Calculated properties

At the r2SCAN meta-GGA level, Rb2PtO2 in Immm shows a mass density of 7.27 g/cm3, a signed distance to the hull of all other phases (positive above) of 19 meV/atom and an energy of cohesion of 3.72 eV per atom. According to r2SCAN+rVV10, BaBO2Cl in P21, no. 4 has a bulk elastic modulus of 46 GPa. At the r2SCAN meta-GGA level, Ru2B3 in P63/mmc, no. 194 shows a bulk elastic modulus of 317 GPa. At the r2SCAN meta-GGA level, CoMo2S4 in C2/m, no. 12 shows a formation energy per atom of -0.74 eV per atom. According to r2SCAN+U, FeB2O4 in P-1 has a modulus of rigidity of 87.8 GPa and a modulus of elasticity of 226 GPa. At the DFT (PBE) level, LiAlB4 in Immm, no. 71 shows a mass density of 2.55 g/cm3, a signed distance to the hull of all other phases (positive above) of 68 meV/atom, an energy of cohesion of 5.13 eV per atom and a total density of states (TDOS) at EF of 0.21 per eV per atom. Experiment gives LaCoO3 (perovskite, R-3c) a density of 7.3 g/cm³ (from unit-cell volume). At the r2SCAN+U level, LaCoO3 in R-3c (no spin) shows a mass density of 7.40 g/cm3. According to DFT (PBEsol), U2Ru2Sn in P4/mbm, no. 127 has a net spin moment of 0.00 μ_B/atom. According to r2SCAN meta-GGA, PbBiO2F in P4/nmm has a cell volume per atom of 18.4 Å³/atom. At the r2SCAN meta-GGA level, divanadium phosphide (V2P) in Pmmn, no. 59 shows a net spin moment of 0.00 μ_B/atom. At the r2SCAN+U level, Ca2SnVO6 in P21/c shows a formation energy per atom of -2.74 eV per atom. According to HSE06 hybrid DFT, BaSmFe2O5 in P4/mmm, no. 123 has a mass density of 6.82 g/cm3 and a signed distance to the hull of all other phases (positive above) of 11 meV/atom. At the r2SCAN meta-GGA level, TaFe3 in P4/mmm, no. 123 shows a mass density of 11.31 g/cm3, a signed distance to the hull of all other phases (positive above) of 178 meV/atom, an energy of cohesion of 5.37 eV per atom and a total density of states (TDOS) at EF of 0.59 per eV per atom. At the HSEsol level, LiTl2F3 in Cmcm, no. 63 shows a calculated direct gap Eg^dir of 3.78 eV, a mass density of 8.10 g/cm3 and a signed distance to the hull of all other phases (positive above) of 107 meV/atom. According to PBEsol, harmonic, CaZn(CO3)2 in R32, no. 155 has a lowest Γ-point optical phonon frequency (PBEsol, negative if imaginary) of 100 cm-1, a GGA-PBEsol frequency of the top Gamma-point phonon excluding the LO shift of 1422 cm-1, a lowest phonon frequency at cell-doubling q-points (PBEsol, negative if imaginary) of -10 cm-1, a PBEsol minimum phonon frequency ω_min (negative if imaginary, otherwise set to 0) of -30 cm-1 and a highest phonon frequency calculated with PBEsol of 1542 cm-1. In the lab, Tl3BSe3 (P21/m) shows a volume of 27.18 Å³/atom (diffraction). According to r2SCAN+rVV10, Tl3BSe3 in P21/m, no. 11 has a cell volume per atom of 27.1 Å³/atom. Experiment gives EuTe (Fm-3m) a formation enthalpy of -389.9 kJ/mol. At the r2SCAN+rVV10 level, europium(II) telluride (EuTe) in P63/mmc, no. 194 shows a formation energy per atom of -1.90 eV per atom. According to HSEsol, potassium thioantimonate (K3SbS4) in I-43m, no. 217 has a calculated band gap Eg of 3.39 eV. According to r2SCAN meta-GGA, HoMgCu3Ag in R3m (no spin) has a mass density of 8.25 g/cm3 and a total density of states (TDOS) at EF of 0.421 per eV per atom. According to r2SCAN meta-GGA, RbIrGe3 in I4mm, no. 107 has a net spin moment of 0.00 μ_B/atom. At the PBEsol+DMFT at 600 K with J = 1.1 eV and a fixed double counting level, CaCu5-type LaCo5 (j: 1.1, double counting: fixed, kelvin: 600) shows a magnetic-ion character at the poorer band edge in DMFT, set to 0 if gapless or if a wide band determines the gap of 0.0 %. According to r2SCAN meta-GGA, Sr2GdRuO6 in I4/m, no. 87 has a largest atomic magnetic moment of 6.80 μ_B and a μ_0M_s of 0.00 T. According to DD-r2SCANH, KCaCl3 in Pnma has an Eg^dir − Eg (DD-r2SCANH) of 0.00 eV. At the r2SCAN meta-GGA level, YPaW2N6 in Imm2, no. 44 shows a cell volume per atom of 12.0 Å³/atom. According to r2SCAN meta-GGA, V3BrCl5 in Cm, no. 8 has a largest atomic magnetic moment of 2.45 μ_B, a μ_0M_s of 0.00 T and an energy of the lowest non-ferromagnetic order relative to the ferromagnetic state of -13 meV per magnetic atom. According to r2SCAN meta-GGA, LiAgTe in F-43m, no. 216 has a cell volume per atom of 24.0 Å³/atom. At the HSE06 hybrid DFT level, GeRuO4 in I41md, no. 109 shows a calculated band gap Eg of 1.96 eV. According to the learned potential PET-OMATPES, at its own relaxed structure and not DFT's, LiTaNi2Sb2 in R3m has a MLIP-relaxed volume of 17.33 Å³/atom, a ΔEf (MLIP-only relaxation) of -0.449 eV per atom and a MLIP hull distance at the MLIP-optimized geometry of -59 meV/atom. At the r2SCAN meta-GGA level, Os6GaB3 in P-6m2, no. 187 shows a mass density of 17.45 g/cm3, a signed distance to the hull of all other phases (positive above) of 54 meV/atom, an energy of cohesion of 7.16 eV per atom and a total density of states (TDOS) at EF of 0.26 per eV per atom. At the r2SCAN+U level, CoTiF6 in R-3 shows a specific capacity Q at full Li insertion of 118 mAh/g and an average voltage V_ave on Li uptake of 2.60 V. At the r2SCAN+rVV10 level, Hg7O6Cl2 in P-1, no. 2 shows a cell volume per atom of 18.4 Å³/atom. According to HSE06 hybrid DFT, CaAl2ThO6 in Pmma, no. 51 has a net spin moment of 0.00 μ_B/atom.